Simulation summary

With r2SCAN meta-GGA, we obtain for Nb₅Fe (P4/mmm, No. 123) a ρ of 8.490 g/cc, a ⟨dNN⟩ of 2.783 Å, an a-axis lattice constant of 3.243 Å, a c lattice constant of 9.680 Å and a ⟨dNN⟩ (Fe site, 8-fold coordination) of 2.737 Å.
With r2SCAN meta-GGA, we obtain for CuPdAs (F-43m, No. 216) a ρ of 8.402 g/cc, a ⟨dNN⟩ of 2.505 Å, an a-axis lattice constant of 5.785 Å and a ⟨dNN⟩ (Cu site, 4-fold coordination) of 2.505 Å.
Calculations on Pb₃CdSeTe₃ (Amm2, No. 38) with HSE06 hybrid DFT yield a ρ of 7.420 g/cc, a ⟨dNN⟩ of 2.911 Å, an a-axis lattice constant of 4.551 Å, a b-axis lattice constant of 12.29 Å, a c lattice constant of 9.572 Å and a ⟨dNN⟩ (Cd site, 4-fold coordination) of 2.894 Å.
Calculations on Zr₂SSe₂Te (P3m1, No. 156) with r²SCAN+rVV10 yield a ρ of 5.211 g/cc, a ⟨dNN⟩ of 2.684 Å, an a-axis lattice constant of 3.808 Å, a c lattice constant of 12.69 Å and an average distance from the Zr site to its first coordination shell of 2.648 Å.
With r2SCAN meta-GGA, we obtain for CsRbPtH₂ (R3m, No. 160) a ρ of 4.544 g/cc, a ⟨dNN⟩ of 2.175 Å, an a-axis lattice constant of 5.394 Å, a c lattice constant of 18.08 Å and a ⟨dNN⟩ (Cs site, 7-fold coordination) of 3.229 Å.
Calculations on GaAl₃PN₂As (Pm, No. 6) with r2SCAN meta-GGA yield a ρ of 3.846 g/cc, a ⟨dNN⟩ of 2.045 Å, an a-axis lattice constant of 5.706 Å, a b-axis lattice constant of 3.527 Å, a c lattice constant of 6.105 Å and an interaxial angle β in the conventional cell of 90.29 degrees.
Experiment gives BiNbO4 (phase not stated) a density of 7.297 g/cm³ (from XRD lattice parameters). Calculations on BiNbO₄ (I4₁/a, No. 88) with HSE06 hybrid DFT yield a ρ of 7.583 g/cc, a ⟨dNN⟩ of 1.955 Å, an a-axis lattice constant of 5.312 Å, a c lattice constant of 11.36 Å and a ⟨dNN⟩ (Nb site, 4-fold coordination) of 1.860 Å.
Calculations on Sr2Se3 (I41md) with r2SCAN meta-GGA yield a ρ of 4.811 g/cc, a ⟨dNN⟩ of 2.811 Å, an a-axis lattice constant of 5.965 Å, a c lattice constant of 15.99 Å and an average distance from the Sr site to its first coordination shell of 3.379 Å.
Calculations on MnNi₇ (Fm-3m, No. 225) (-1.5% (001) biaxial strain) with r2SCAN meta-GGA yield a ρ of 9.046 g/cc, a ⟨dNN⟩ of 2.446 Å, a shortest bond length from Mn to its first coordination sphere of 2.446 Å, a maximum first-shell bond length around manganese of 2.486 Å and an out-of-plane strain normal to (001) of 1.678 %.
Calculations on Sn₂Sb₂Te₂Se₃ (Cm, No. 8) with r2SCAN meta-GGA yield a ρ of 5.839 g/cc, a ⟨dNN⟩ of 2.781 Å, an a-axis lattice constant of 13.39 Å, a b-axis lattice constant of 6.041 Å, a c lattice constant of 9.540 Å and an interaxial angle β in the conventional cell of 134.2 degrees.
With HSE06 hybrid DFT, we obtain for Sc2InAl3N6 (Pm) a ρ of 5.134 g/cc, a ⟨dNN⟩ of 2.089 Å, an a-axis lattice constant of 5.263 Å, a b-axis lattice constant of 3.040 Å, a c lattice constant of 7.474 Å and an interaxial angle β in the conventional cell of 90.10 degrees.
Calculations on Zr₄NbV₃W₄ (P2/m, No. 10) with r2SCAN meta-GGA yield a ρ of 10.40 g/cc, a ⟨dNN⟩ of 2.791 Å, an a-axis lattice constant of 5.362 Å, a b-axis lattice constant of 5.309 Å, a c lattice constant of 7.548 Å and an interaxial angle β in the conventional cell of 90.21 degrees.
Calculations on BeAg₂TiO₄ (I-42m, No. 121) with r2SCAN meta-GGA yield a ρ of 5.815 g/cc, a ⟨dNN⟩ of 1.853 Å, an a-axis lattice constant of 4.186 Å, a c lattice constant of 10.97 Å and a ⟨dNN⟩ (O site, 4-fold coordination) of 2.046 Å.
Experiment gives KAuF6 (R-3) a = 7.496 Å (single crystal, 200 K, single-crystal XRD). Calculations on KAuF₆ (R-3, No. 148) with r2SCAN meta-GGA yield a ρ of 4.976 g/cc, a ⟨dNN⟩ of 2.030 Å, an a-axis lattice constant of 7.461 Å, a c lattice constant of 7.269 Å and a ⟨dNN⟩ (K site, 12-fold coordination) of 2.890 Å.
Calculations on BaZrF₆ (Fm-3m, No. 225) with HSE06 hybrid DFT yield a ρ of 2.905 g/cc, a ⟨dNN⟩ of 2.087 Å and an a-axis lattice constant of 9.217 Å.
Calculations on In2AlN2Sb (P3m1) with r2SCAN meta-GGA yield a ρ of 5.984 g/cc, a ⟨dNN⟩ of 2.174 Å, an a-axis lattice constant of 3.276 Å, a c lattice constant of 12.13 Å and a ⟨dNN⟩ (N site, 4-fold coordination) of 2.070 Å.
With DFT (PBEsol), we obtain for La₃Cd (Pm-3m, No. 221) a ρ of 7.199 g/cc, a ⟨dNN⟩ of 3.507 Å, an a-axis lattice constant of 4.960 Å and a ⟨dNN⟩ (Cd site, 12-fold coordination) of 3.507 Å.
With r2SCAN meta-GGA, we obtain for Zr6In3C2As (Cm) a ρ of 6.909 g/cc, a ⟨dNN⟩ of 2.538 Å, an a-axis lattice constant of 6.028 Å, a b-axis lattice constant of 10.45 Å, a c lattice constant of 7.826 Å and an interaxial angle β in the conventional cell of 104.9 degrees.
With r2SCAN meta-GGA, we obtain for Pb₂ZnSnTe₄ (R-3m, No. 166) a ρ of 7.379 g/cc, a ⟨dNN⟩ of 3.105 Å, an a-axis lattice constant of 4.434 Å, a c lattice constant of 43.97 Å and a ⟨dNN⟩ (Zn site, 6-fold coordination) of 2.968 Å.
With DFT (PBEsol), we obtain for WRu (Pmma) a ρ of 16.27 g/cc, a ⟨dNN⟩ of 2.673 Å, an a-axis lattice constant of 4.387 Å, a b-axis lattice constant of 2.808 Å, a c lattice constant of 4.720 Å and a ⟨dNN⟩ (Ru site, 12-fold coordination) of 2.743 Å.
Calculations on Nb₆Pt₃CuNi₂ (C2/m, No. 12) with r2SCAN meta-GGA yield a ρ of 11.99 g/cc, a ⟨dNN⟩ of 2.742 Å, an a-axis lattice constant of 9.763 Å, a b-axis lattice constant of 5.503 Å, a c lattice constant of 6.828 Å and an interaxial angle β in the conventional cell of 91.78 degrees.
With r2SCAN meta-GGA, we obtain for Ca4SSe3 (Pmmm) a ρ of 3.512 g/cc, a ⟨dNN⟩ of 2.917 Å, an a-axis lattice constant of 4.152 Å, a b-axis lattice constant of 5.880 Å, a c lattice constant of 8.313 Å and a ⟨dNN⟩ (Ca site, 6-fold coordination) of 2.939 Å.
With r2SCAN meta-GGA, we obtain for NbMo₄Si (Amm2, No. 38) a ρ of 9.068 g/cc, a ⟨dNN⟩ of 2.687 Å, an a-axis lattice constant of 3.238 Å, a b-axis lattice constant of 4.333 Å, a c lattice constant of 13.18 Å and an average distance between Nb and its 14 nearest neighbours of 2.911 Å.
With r2SCAN meta-GGA, we obtain for VAl₂W₃ (P4/mmm, No. 123) a ρ of 12.18 g/cc, a ⟨dNN⟩ of 2.696 Å, an a-axis lattice constant of 3.271 Å, a c lattice constant of 8.365 Å and a ⟨dNN⟩ (Al site, 14-fold coordination) of 2.879 Å.